DFT results

| crystal | symmetry | experimental value | functional | volume [Å³ per atom] |
|---|---|---|---|---|
| K2LiP | Cmcm | - | PBEsol | 27.0 |
| Pt2Ag | P-3m1 | - | MACE-MPA-0 (machine-learned potential) | 16.2 |
| Ag4CuS2 | R-3m | - | r2SCAN | 18.3 |
| PuSb2 | Cmce, No. 64 | - | PBEsol | 26.0 |
| spinel CdIn2O4 | Fd-3m, No. 227 | volume 13.75 Å³/atom (diffraction) | HSE06 | 13.9 |
| cubic BAs | - | volume 13.63 Å³/atom (diffraction) | GFN1-xTB (tight binding) | 13.1 |
| Mg3Ru | I4/mmm, No. 139 | - | PBEsol | 17.0 |
| ordered Cd0.5Zn0.5S | P-4m2, No. 115 | - | HSE06 | 22.6 |